Task: estimate the PBE+D3 result for GeSiC₂ (P4̄m2) (-2.25% biaxial strain in the (001) plane).
Answer: calculated E_g (direct) 2.029 eV

Q: What does PBE+D3(BJ) give for VSn₃S₈ (P2/m)?
A: The average DOS within approximately ±0.4 eV of the Fermi level is 0.323 states/eV per atom, the spin polarisation in the vicinity of the Fermi level is 49.26 % and the largest single-site spin moment (m_max) is 0.770 μ_B.

Task: estimate the DFT-PBEsol result for SiGe₉ (Imm2) (-0.5% biaxial strain in the (100) plane).
Answer: volume 22 Å3/atom

Q: What does HSE06@PBE give for SiSn (P6₃mc)?
A: The calculated E_gap is 0.6 eV.

Task: estimate the HSE06@PBE result for RbAuO₂ (Cmcm) (+2.4% biaxial strain in the (001) plane).
Answer: calculated E_g (direct) 3.859 eV

Task: estimate the DFT-r2SCAN result for ZrSn₃Te₈ (R3̄m).
Answer: volume 34 Å3/atom

Measurements on Ni3TeO6 (R3) find an ordered moment of 1.93 μB (for Ni, taken as equal on the three Ni sites, at 1.5 K, by neutron diffraction, on a powder).
Q: What does DFT-PBEsol give for Ni₃TeO₆ (R3) (-2% biaxial strain in the (0001) plane)?
A: The largest single-site spin moment (m_max) is 1.442 μ_B, the E_strain is 8.074 meV per atom and the average in-plane normal stress (+ tensile, − compressive) is -6.079 GPa.

Q: What does WC give for Hf₂TiTaO₈ (P2)?
A: The net magnetization is 0.1 Bohr magnetons per atom.

Task: estimate the DFT-PBE result for CdZn₂O₃ (P3m1) (+1% biaxial strain in the (0001) plane).
Answer: strain along the (0001) plane normal -0.914 %

Q: What does DFT-PBE give for InAlO3 (R32)?
A: The VRH shear modulus G is 83.65 GPa, the Young's modulus E in the Hill approximation is 218.3 GPa, the single-crystal elastic constant C11 is 330.0 GPa, the single-crystal elastic constant C12 is 157.5 GPa and the single-crystal elastic constant C13 is 108.2 GPa.

Q: What does DFT (LDA) give for TaSnS₄ (P2/m)?
A: The density of states at the Fermi level is 0.481 states/eV per atom.

In experiments on InAs (wurtzite, P63mc), the band gap is 0.44 eV (nanostructure, 300 K, polarized photocurrent spectroscopy).
Q: What does mBJ give for WZ InAs (-2% uniaxial strain along [1-100])?
A: The calculated E_g (direct) is 0.326 eV.

Task: estimate the optB88-vdW result for GeSi₁₃ (R3m) (+1% biaxial strain in the (0001) plane).
Answer: harmonic average of the effective mass of holes over crystal directions 0.219 m_0

Q: What does PET-OMat-S (machine-learned potential) give for Ta2Nb3N5 (P-6m2)?
A: The volume is 11 Å3/atom.

Q: What does PBE+U give for KMnInF₆ (Imma)?
A: The net magnetization is 0.0 Bohr magnetons per atom.

Q: What does MACE-MPA-0 (machine-learned potential) give for CoPdGeSi (Pmn2₁)?
A: The heat of formation is -0.4 eV/atom.

Task: estimate the DFT-PBEsol result for LaRu2Si2 (I4/mmm).
Answer: lowest Γ-point phonon frequency excluding acoustic modes (imaginary reported as negative) 124.2 cm-1

Task: estimate the PET-OMat-S (machine-learned potential) result for Pt₂Ni₂GeSi₃ (Pm) (+2% uniaxial strain along [100], other dimensions held).
Answer: E_strain 3.825 meV per atom and σ (uniaxial, tension positive) 4.334 GPa

Task: estimate the PET-MAD-S 1.6 (machine-learned potential) result for Ga₂AsSb (P3m1) (on the lattice of In2AsSb) (remark: without LO-TO splitting).
Answer: maximum zone-center phonon frequency (no LO-TO splitting) 193 cm-1

Q: What does DFT-r2SCAN give for Cr₆PSb₅ (R32)?
A: The average DOS within approximately ±0.4 eV of the Fermi level is 0.450 states/eV per atom, the spin polarisation in the vicinity of the Fermi level is 27.77 % and the largest single-site spin moment (m_max) is 3.083 μ_B.

Task: estimate the DFT-PBEsol result for Mo₂CrN₃ (Cmc2₁).
Answer: lattice parameter a 2.784 Å, unit cell dimension b 14.52 Å, c 5.462 Å, density 8.601 g/cm³ and average nearest-neighbor distance 2.074 Å

Task: estimate the DFT-r2SCAN result for WO3 (P4/nmm) (-1.5% biaxial strain in the (100) plane, other dimensions held).
Answer: E_strain 7.413 meV per atom and average in-plane normal stress (+ tensile, − compressive) -5.947 GPa

Task: estimate the DFT-r2SCAN result for KScSiO₄ (P6₃).
Answer: heat of formation -3.1 eV/atom

Q: What does PBE+rVV10L give for Ti (Fm3̄m)?
A: The average DOS within approximately ±0.2 eV of the Fermi level is 1.702 states/eV per atom and the energy relative to bcc is -50.21 meV per atom.

Task: estimate the DFT-PBEsol result for MgCdTe₂ (P3m1) (remark: doubtful).
Answer: ε_s 9

Task: estimate the DFT-PBE result for LiNbO3-type ZnTiO₃ (R3c) (+1.5% uniaxial strain along [1-100], other dimensions held).
Answer: harmonic average of the effective mass of holes over crystal directions 1.983 m_0, E_strain 1.881 meV per atom and σ (uniaxial, tension positive) 4.136 GPa

Measurements on SnSSe (alloy, P-3m1) find a band gap of 1.59 eV (nanostructure, diffuse reflectance).
Task: estimate the DFT-PBE result for SnSSe (I2₁2₁2₁).
Answer: calculated E_gap 1.6 eV

Task: estimate the PET-OMat-S+D3(BJ) (machine-learned potential) result for Sb₂STe₂ (R3m) (remark: without LO-TO splitting).
Answer: maximum zone-center phonon frequency (no LO-TO splitting) 204 cm-1

Task: estimate the MACE-MPA-0 (machine-learned potential) result for SrPd₂Ge₂ (I4/mmm).
Answer: volume 20 Å3/atom

Experiment gives Cs (bcc, Im-3m) a shear modulus of 0.67 GPa (298 K, annealed) and a Young's modulus of 1.7 GPa (298 K).
Task: estimate the DFT-PBEsol result for Cs (Fm-3m).
Answer: average DOS within approximately ±0.2 eV of the Fermi level 1.248 states/eV per atom, mean Fermi speed 5.400 10⁵ m/s, VRH shear modulus G 0.81 GPa, Young's modulus E in the Hill approximation 2.15 GPa, single-crystal elastic constant C11 2.44 GPa and single-crystal elastic constant C12 1.88 GPa

Task: estimate the DFT-r2SCAN result for PbBi (C2/m).
Answer: average DOS within approximately ±0.2 eV of the Fermi level 0.527 states/eV per atom

Q: What does PBE+D3(BJ) give for Bi2Se (P-3m1) (+3.6% uniaxial strain along [11-20])?
A: The lattice parameter a is 4.169 Å, the c is 23.77 Å, the density is 9.011 g/cm³, the average nearest-neighbor distance is 3.020 Å, the minimum first-shell distance around Se is 2.935 Å and the longest Se bond length in the first coordination shell is 3.239 Å.